Computed values

| Crystal | Space group | Case | Functional | Remark | Result | expt. |
|---|---|---|---|---|---|---|
| zinc-blende magnesium oxide | - | - | HSE06@PBE | - | calculated smallest direct gap 5.211 eV | MgO (Fm-3m): band gap = 7.7 eV (direct, optical) |
| thallium gallium telluride (TlGaTe$_2$) | - | isolated sheet | HSE06@PBE | - | calculated smallest direct gap 1.282 eV | - |
| MoPO5 | P4/n | - | r²SCAN | - | total magnetic moment per atom 0.14 Bohr magnetons per atom | - |
| Na2NbBiO6 | R-3 | - | MACE-MPA-0 (machine-learned potential) | - | c$_{44}$ 34.17 GPa | - |
| chalcopyrite lithium gallium telluride | I-42d | - | PBE+D3 | - | m$_h$* (harmonic average over directions) 0.330 m_0; shear modulus (VRH average) 15.64 GPa; Young's modulus (Voigt–Reuss–Hill average) 40.84 GPa; c$_{11}$ 49.11 GPa; c$_{12}$ 24.89 GPa | - |
| Ca1 O6 Sr1 Zr2 | Cmmm | - | PBEsol | doubtful: it includes the strain energy of another functional's geometry | ΔE relative to P4/mmm -69.00 meV/atom | - |
| hexagonal MnNiGe | - | -3% biaxial strain in the (0001) plane | LDA | - | electronic density of states near the Fermi level (within about 0.2 eV) 0.601 states/eV per atom; spin polarization near the Fermi level -10.11 %; largest atomic spin magnetic moment 2.396 μ_B | - |
| ordered Hf$_{0.75}$Zr$_{0.25}$O$_2$ | P-42m | - | PET-MAD-S 1.6 (machine-learned potential) | - | V/N 11.2 Å³/atom | - |
| ordered Al$_{0.5}$In$_{0.5}$Sb | Ima2 | - | SCAN | doubtful: it includes the strain energy of another functional's geometry | formation enthalpy -0.18 eV/atom | - |
| Bi1 Sb1 Te3 | R3m | - | LDA | - | formation enthalpy -0.16 eV/atom | - |
| Ge1 Ni2 Pt2 Si3 | Pm | +1% uniaxial strain along [010] | PET-OMat-S (machine-learned potential) | - | V/N 14.1 Å³/atom | - |
| Bi2 Se1 Te2 | - | isolated sheet | LDA | doubtful | conduction band minimum below the vacuum level 4.92 eV | - |
| ordered In$_{0.5}$Ga$_{0.5}$S | P-3m1 | - | LDA | - | V/N 22.8 Å³/atom | - |
| Ag1 In1 Te2 | P-42$_1$m | +4.5% biaxial strain in the (100) plane, other dimensions held | r²SCAN | doubtful | electronic density of states near the Fermi level (within about 0.2 eV) 0.210 states/eV per atom | - |
| Ga2 In1 P3 | Imm2 | - | PBEsol | - | unit-cell parameter a 3.937 angstrom; unit-cell parameter b 11.83 angstrom; cell parameter along the c axis 5.595 angstrom; mass density 4.425 g/cc; average nearest-neighbour interatomic distance 2.381 angstrom; shortest Ga–neighbor distance in the first coordination shell 2.353 angstrom | - |
| Co1 Cu4 Ir1 Mo1 W1 | Amm2 | +1% biaxial strain in the (001) plane | r²SCAN | - | V/N 13.0 Å³/atom | - |
| Mo1 N2 Ti1 | P-3m1 | - | LDA | - | V/N 9.5 Å³/atom | - |
| Hf1 O5 W1 | I4mm | - | PBE | - | average electron effective mass 0.46 m_0 | - |
| C1 N2 Nb2 V1 | P3m1 | - | PET-OMAD-S (machine-learned potential) | - | c$_{44}$ 95.64 GPa; isotropic Poisson ratio (VRH) 0.332; longitudinal sound velocity v$_l$ (polycrystalline) 7.549 km/s; transverse sound velocity v$_t$ of the polycrystalline aggregate 3.783 km/s; Debye temperature (elastic) 585.8 K | - |
| ordered CdS$_{0.5}$Se$_{0.5}$ | P1 | - | r²SCAN | - | unit-cell parameter a 4.255 angstrom; unit-cell parameter b 7.367 angstrom; cell parameter along the c axis 8.128 angstrom; mass density 5.136 g/cc; average nearest-neighbour interatomic distance 2.579 angstrom | - |
| TiHf3C3N | R3m | - | SevenNet-0 (machine-learned potential) | - | c$_{44}$ 146.4 GPa | - |
| half-Heusler titanium cobalt antimonide | - | -2.4% uniaxial strain along [110] | r²SCAN | - | lowest optical phonon frequency at Γ (imaginary shown as negative) 233.9 cm^-1; mean electronic dielectric constant ε$_∞$ 18.37; n$_∞$ (orientational average) 4.286 | - |
| Ba2SrHf3O9 | P4/mmm | - | PBEsol | - | average electron effective mass 0.47 m_0 | - |
| C1 Si11 | Pm | -1% biaxial strain in the (001) plane | r²SCAN | - | V/N 18.0 Å³/atom | - |
| La3 Nb1 O7 | Cmcm | +2.4% uniaxial strain along [100] | r²SCAN | - | unit-cell parameter a 11.45 angstrom; unit-cell parameter b 7.480 angstrom; cell parameter along the c axis 7.710 angstrom; mass density 6.252 g/cc; average nearest-neighbour interatomic distance 2.163 angstrom; shortest O–neighbor distance in the first coordination shell 1.995 angstrom | La3 Nb1 O7 (Cmcm): a = 11.176, b = 7.639, c = 7.761 Å (polycrystal, X-ray diffraction, on the paper's own axes) |
| rock-salt scandium monocarbide | - | - | LDA | without LO-TO splitting | highest optical phonon frequency at Γ 441 cm^-1 | - |
| Cr1 N3 Ti2 | P-3m1 | +2.25% shear strain between [1-100] and [0001] | r²SCAN | - | calculated band gap E$_g$ 0.00 eV | - |
| Ag2 Al1 Ga1 S4 | Aem2 | - | PBE | - | V/N 22.3 Å³/atom | - |
| C2 Ge2 Nb1 Si3 | Cm | - | PET-OMAD-S (machine-learned potential) | - | formation enthalpy 0.05 eV/atom | - |
| Li8ZrO6 | R-3 | +5.4% shear strain between [11-20] and [1-100] | PBEsol | - | strain energy E$_s$ 5.084 meV/atom; shear stress τ 3.401 GPa | - |
| Co1 Ni1 Te2 | P-3m1 | +1% uniaxial strain along [0001] | SevenNet-l3i5 (machine-learned potential) | - | V/N 18.1 Å³/atom | - |
| NaAgSe | P4/nmm | +1.5% biaxial strain in the (001) plane, other dimensions held | HSE06 | - | calculated smallest direct gap 1.027 eV | - |